Computed values

* NiSe2 in P-3m1: rVV10 volume 19.0 Å³/atom; vs observed: NiSe2 (Pa-3): volume = 17.67 Å³/atom (diffraction)
* RuPt in P4/mmm: MACE-MPA-0 (machine-learned potential) volume 14.6 Å³/atom
* Sr₂CuO₃ in Immm, no. 71, -2% biaxial strain in the (010) plane: r2SCAN volume 14.1 Å³/atom; vs observed: unstrained Sr2CuO3 (Immm): volume = 14.54 Å³/atom (diffraction)
* Ir₄Ga₃Al in P4/mmm, no. 123: PBEsol lowest optical phonon at the zone centre (negative if imaginary) 56.50 cm⁻¹